First-principles data

rev-vdW-DF2 run on AuAlN2 in R3m finished: atomic volume = 12.5 Å^3/atom
DFT (PBE) run on ordered Cd0.5Zn0.5Se in P-4m2 finished: energy difference ΔE with respect to the P3m1 phase = -13.93 meV per atom
r2SCAN meta-GGA run on NbReS2Te2, nanosheet, isotropic in-plane strain of +3.6% (remark: doubtful) finished: conduction band minimum below the vacuum level = 4.05 eV
DFT (PBEsol) run on GaCu2ScO4 in P-31m finished: E_form = -1.88 eV per atom
PET-MAD-S 1.6 (machine-learned potential) run on MoRu2Al in Fm-3m finished: bulk modulus K = 220 GPa
DFT (PBEsol) run on TiHfSr2O6 in Pmm2, +2.4% equibiaxial strain in (001) finished: lattice constant a = 4.107 Å, b lattice parameter = 8.123 Å, c-axis lattice parameter = 3.998 Å, density ρ = 6.195 g/cm^3, avg. NN distance rNN = 2.109 Å, minimum first-shell distance around Ti = 1.846 Å
optB88-vdW run on CuS in P42/mmc, +0.8% [100] uniaxial strain finished: atomic volume = 18.7 Å^3/atom; vs measured: unstrained CuS (P63/mmc): volume 17.01 Å³/atom (diffraction)
DFT-LDA run on Mo3Te in Fm-3m finished: atomic volume = 15.9 Å^3/atom
r2SCAN meta-GGA run on Ti2SrBaO6 in Cm finished: average electron effective mass = 0.82 m_e
r2SCAN+rVV10 run on Hf2ZrSSe5 in P3m1, +1% [0001] uniaxial strain (remark: without LO-TO splitting) finished: highest-frequency Γ mode without LO–TO splitting = 303 1/cm
MACE-MPA-0+D3(BJ) (machine-learned potential) run on In2Ge4O11 in P-1 finished: polycrystalline shear modulus in the Voigt-Reuss-Hill approximation = 23.46 GPa, aggregate Young's modulus Y (VRH) = 59.39 GPa, Poisson's ratio (Voigt–Reuss–Hill average) = 0.266
DFT (PBE) run on ordered WGe0.5Si1.5 in Imma, at 3 gigapascals finished: lattice constant a = 4.585 Å, b lattice parameter = 9.182 Å, c-axis lattice parameter = 7.934 Å, density ρ = 10.43 g/cm^3, avg. NN distance rNN = 2.606 Å, minimum first-shell distance around W = 2.591 Å
SevenNet-l3i5+D3(BJ) (machine-learned potential) run on LiCd5O3F5 in R3m, -1% biaxial strain in the (0001) plane finished: atomic volume = 15.2 Å^3/atom
r2SCAN meta-GGA run on MnSrSiO4 in P212121 finished: magnetic moment = 0.00 Bohr magnetons per atom
DFT (PBEsol) run on cubic BiRb3 in Fm-3m, -1.6% [110] uniaxial strain finished: atomic volume = 44.0 Å^3/atom
DFT (PBE) run on RhNiCu in I4mm, +2% biaxial strain in the (001) plane finished: atomic volume = 12.6 Å^3/atom
rVV10 run on Sn3BrI5 in P3m1 finished: theoretical electronic band gap = 1.51 eV
PET-OMat-S (machine-learned potential) run on AlInAsSb in R3m finished: atomic volume = 29.7 Å^3/atom
r2SCAN meta-GGA run on NbTaLu2O8 in Immm finished: atomic volume = 12.9 Å^3/atom
GFN1-xTB (tight binding) run on 3C-SiC in F-43m, at 5 gigapascals finished: atomic volume = 11.0 Å^3/atom; vs measured: SiC (F-43m) at ambient pressure: volume 10.35 Å³/atom (diffraction)
r2SCAN meta-GGA run on AlTiBi2O6 in Fm-3m finished: theoretical electronic band gap = 0.00 eV
DFT (PBEsol) run on Ni2Pd2SiGe3 in Pm, +2% equibiaxial strain in (001) finished: mean density of states in a window of roughly ±0.2 eV centred on EF = 0.285 states/eV per atom, E(ε) − E(0) = 6.907 meV per atom, mean in-plane normal stress in the tension-positive convention = 3.843 GPa
BKS (force field) run on α-quartz SiO2 in P3121, +1% biaxial strain in the (11-20) plane finished: E(ε) − E(0) = 0.877 meV per atom, mean in-plane normal stress in the tension-positive convention = 1.083 GPa
SevenNet-l3i5 (machine-learned potential) run on TiCrCN in R3m, -2% equibiaxial strain in (0001) finished: atomic volume = 9.2 Å^3/atom
DFT (PBE) run on Al4PtPd in R-3m, at 7.5 gigapascals finished: lattice constant a = 4.133 Å, c-axis lattice parameter = 20.21 Å, density ρ = 6.823 g/cm^3, avg. NN distance rNN = 2.529 Å, ⟨dNN⟩ (Pt site, 8-fold coordination) = 2.530 Å
DFT (PBEsol) run on Ga2In2As3Sb in Cm, -4.5% equibiaxial strain in (001) finished: lattice constant a = 13.36 Å, b lattice parameter = 4.031 Å, c-axis lattice parameter = 7.639 Å, density ρ = 5.835 g/cm^3, avg. NN distance rNN = 2.487 Å, minimum first-shell distance around In = 2.583 Å
PET-OMat-S (machine-learned potential) run on V2MnCuTe7 in C2 (remark: doubtful: it relaxed to a cell whose proportions differ from the given one's by over 8%; without LO-TO splitting) finished: highest-frequency Γ mode without LO–TO splitting = 257 1/cm
HSE06 hybrid DFT run on Al5GaN6 in P3m1, lattice fixed to that of InAl5N6 finished: theoretical Eg^dir = 4.322 eV
BLYP run on Zr3Si3N8 in R3, lattice fixed to that of Zr3Ge3N8 finished: average electron effective mass = 1.10 m_e
DFT (PBEsol) run on Cd2PbS3 in Cc, -2.4% [010] uniaxial strain finished: lattice constant a = 7.531 Å, b lattice parameter = 13.26 Å, c-axis lattice parameter = 7.018 Å, density ρ = 5.380 g/cm^3, avg. NN distance rNN = 2.554 Å, minimum first-shell distance around Cd = 2.514 Å
DFT (PBEsol) run on GaScYN3 in P3m1 finished: theoretical electronic band gap = 0.78 eV
PBE0 run on HfZrSi2Se8 in I-4m2 finished: theoretical electronic band gap = 2.23 eV